formula & space group & case & theory & result & experiment \\
\hline
La5Y2Rh3 & I213 & - & r2SCAN & largest atom-resolved magnetic moment 0.09 μB; saturation magnetization 0.06 T; magnitude of the spin polarisation of the Fermi-level density of states 10 %; energy of the lowest non-ferromagnetic order relative to the ferromagnetic state 5 meV per magnetic atom & - \\
HgF2 & I41/amd & - & PBE & theoretical density 5.61 g/cm^3; E_compound − E_competing phases 21 meV/atom; cohesion energy 2.22 eV atom⁻¹ & HgF2 (Fm-3m): cohesive energy = 2.25 eV per atom (heats of formation) \\
MgAl2S4 & R3m & - & r2SCAN & formation energy per atom -1.35 eV atom⁻¹ & - \\
LaRhSi & P4/nmm & - & r2SCAN+rVV10 & theoretical density 7.12 g/cm^3; density of states at the Fermi energy 0.582 per eV per atom & - \\
Ca6N3IBr2 & P-3m1 & - & r2SCANh & average volume per atom 21.1 Å^3/atom & - \\
FeCoPd2 & I4/mmm & - & r2SCAN & average volume per atom 13.4 Å^3/atom & - \\
Ti4InC3 & P63/mmc & - & r2SCAN & formation energy per atom -0.91 eV atom⁻¹ & - \\
LiPbBr3 & R3c & gap: HSE06, wavelength: 589, thickness: 500 & PBE with spin-orbit coupling, by independent particles and with the shift to HSE06's gap & ε∞ (IPA+SOC) 4.83 & - \\
UPtIn & P63/mmc & - & PBE & average volume per atom 20.7 Å^3/atom & - \\
Rb2NaInBr6 & Fm-3m & - & DD-RSH-CAM with spin-orbit coupling & computed bandgap difference (lowest direct − fundamental, DD-RSH-CAM) 0.00 eV & - \\
Mn2Fe3VO8 & Cm & - & r2SCAN+U & formation energy per atom -1.95 eV atom⁻¹ & - \\
LaBi2O4I & P4/mmm & - & HSE06+D3 & average volume per atom 18.5 Å^3/atom & volume = 19.32 Å³/atom (diffraction) \\